Ag5Zn8 (space group I-43m), (110) surface by DFT-r2SCAN => ΔE_ads of undissociated H2O at the r²SCAN level -0.28 eV
carbonyl azide (space group Pnma) by the study of doping limits (r2SCAN+rVV10, against HSE06's band edges) => n-type doping limit below the CBM 2.70 eV
Mg2TeSe (space group R3m) by r2SCAN+rVV10 => enthalpy of formation -1.2 eV per atom
RuSi2 (space group C2/m) by DFT-r2SCAN => atomic volume 14 Å^3/atom
SrSc2O4 (space group Cmcm), (130) surface by DFT-r2SCAN => valence band maximum below the vacuum level 4.7 eV
Ce3Rh2Ge7 (space group C2/m) by DFT-r2SCAN (remark: the magnetic order is undecided) => magnetic moment per atom 0.1 μB per atom
Hf8SbTe7Se32 (space group C2/m) by DFT (LDA) => G-modulus 21 GPa, E-modulus 54 GPa
Cu2ZnSiO4 (space group Pc) by DFT-r2SCAN => magnetic moment per atom 0.0 μB per atom
hexagonal lithium iodide by r2SCAN+rVV10 => enthalpy of formation -1.4 eV per atom; vs experiment: LiI (Fm-3m): formation enthalpy = -270.41 kJ/mol (298.15 K)
calcium metastannate (space group Pnma) by DFT-r2SCAN => enthalpy of formation -2.5 eV per atom
InAsSe (space group Pnma), interstitial Se by the study of a defect in DD-RSH-CAM (with r2SCAN+rVV10's lattice and size correction) => acceptor charge transition level (CTL) of the defect above EV in DD-RSH-CAM 1.18 eV, deepest defect level from the nearest band edge (DD-RSH-CAM) 0.15 eV
Fe3Co5 (space group P4/mmm) by DFT-r2SCAN => atomic volume 11 Å^3/atom
BaI2·2H2O (space group C2/c) by PBEsol ΔSCF, scaled to measurement => estimated energy of the first Ce³⁺ 4f–5d absorption band 4.30 eV
SmPtCd (space group P-62m) by DFT-r2SCAN => D_calc 11.38 g/cm³, formation energy ΔEcp relative to the most competing phases -38 meV/atom, DOS at the Fermi level 0.76 per eV per atom
Sc3AlN2 (space group P63/mmc) by DFT-HSE06 => magnetic moment per atom 0.0 μB per atom
CuAu6Al2 (space group Fmmm), (131) slab by r2SCAN+rVV10 (remark: perhaps lowered by a distortion) => surface energy γ 1.3 J/m²